| formula | space group | case | theory | remark | result | experiment |
|---|---|---|---|---|---|---|
| monoclinic AgP2SbSe6 | C2 | sheet, 1-layer | DFT-LDA | - | calculated Eg 1.3 eV | - |
| Bi3SbTe6 | - | sheet | DFT-LDA | - | CBM depth below vacuum 4.6 eV | - |
| tetragonal zirconium germanate(0 0 1) | I41/a | 10.5 Å thick film | DFT (PBEsol) | - | CBM depth below vacuum 3.6 eV | - |
| monoclinic AlGaP2 | Cm | - | GFN1-xTB (tight binding) | - | cell volume per atom 22 Å³/atom | - |
| monoclinic BiInSb2Te6 | Cm | sheet, 2 layers thick | DFT-LDA | doubtful | CBM depth below vacuum 5.0 eV | - |
| Se | P3121 | neutral Se vacancy, 27-atom cell | DFT (PBEsol) | - | average nearest-neighbor outward relaxation at the defect site -0.050 Å; maximum host-atom displacement 0.176 Å | - |
| hexagonal zirconium nitride | P63/mmc | neutral Zr monovacancy (V_Zr), biaxially strained by +1.5% in the (0001) plane, supercell of 36 atoms, zirconium-rich | rSCAN | doubtful: it includes the strain energy of another functional's geometry | E_f 4.3 eV | - |
| cubic B4Sb3As | P-43m | - | PET-OMAD-S (machine-learned potential) | - | transverse acoustic velocity vT in polycrystalline form 3.522 km s⁻¹; θD from elastic constants 453.6 K | - |
| orthorhombic Ge2N2O | Cmc21 | - | DFT (r2SCAN) | - | lattice parameter along the a axis 9.340 Å; unit cell dimension b 5.782 Å; unit-cell parameter c 5.130 Å; density 4.537 g/cm^3; mean nearest-neighbour distance 1.787 Å; minimum atomic pair distance r_min 1.762 Å | a = 9.312, b = 5.755, c = 5.105 Å (time-of-flight neutron diffraction, on the paper's own axes) |
| tetragonal Sr4Hf3ZrO12 | P4/m | - | DFT (PBE) | doubtful: it includes the strain energy of another functional's geometry | formation energy -3.4 eV atom⁻¹ | - |
| monoclinic zirconia(0 1 0) | - | 7.8 Å thick film | DFT (PBEsol) | - | surface energy per unit area 2.5 J/m2 | ZrO2 (monoclinic, P21/c): mean surface energy = 2.9 J/m² (surface enthalpy, hydrated surface, averaged over facets, calorimetry on nanoparticles) |
| cubic CsHg2 | Fd-3m | K replacing Cs (K_Cs), 1 in every 8 substituted | DFT (PBE) | doubtful | N(E) within ~0.4 eV of EF 0.696 states/eV per atom | - |
| monoclinic TiSnS2Se2 | P2/m | sheet, 2 layers thick | DFT-LDA | - | WF 6.1 eV | - |
| NbWS4 | - | sheet | DFT (r2SCAN) | - | N(E) within ~0.4 eV of EF 0.403 states/eV per atom | - |
| HfSn3O8 | Pmmm | neutral O vacancy (site 4 of 4), 24-atom cell, from the pure elements | DFT (PBE) | - | E_f 4.0 eV | - |
| monoclinic MoReS4 | Cm | sheet, 1-layer | PBE+D3(BJ) | - | WF 4.5 eV | - |
| orthorhombic zinc aluminum selenide | Ama2 | As replacing Se (As_Se) (next to 3 Al), dopant: As, 12.5% | revPBE+D3(BJ) | doubtful | total spin magnetic moment of the cell 0.291 μB; largest local spin magnetic moment μ_spin 0.090 μB | - |
| monoclinic Sc6TaNbO14 | C2 | - | DFT (PBE) | doubtful | mh* (harmonic average over directions) 1.998 mₑ | - |
| monoclinic Pt3S2Se4(0 1 0) | C2/m | 22.2 Å thick film | DFT-LDA | doubtful: it includes the strain energy of another functional's geometry | surface energy per unit area 1.4 J/m2 | - |
| Cs2BiSbO4 | C2 | - | DFT-LDA | doubtful: it relaxed to a cell whose proportions differ from the given one's by over 8% | formation energy -1.7 eV atom⁻¹ | - |
| tetragonal SrFeNO2 | P4/mmm | - | DFT (PBE) | doubtful | unit-cell parameter c 3.585 Å | - |
| rhombohedral Al2PAs(11-20) | R3m | 9.9 Å thick film | PBE+D3 | doubtful: it includes the strain energy of another functional's geometry | surface energy per unit area 1.0 J/m2 | - |
| TaPtS2Se2 | P-3m1 | neutral Ta vacancy, 24-atom cell, from the pure elements | PBE+D3(BJ) | - | E_f 3.4 eV | - |
| cubic niobium iron antimonide | F-43m | neutral Fe monovacancy (V_Fe), 24 atoms per supercell, pure elements as reference | PW91 | doubtful: it includes the strain energy of another functional's geometry | E_f 2.7 eV | - |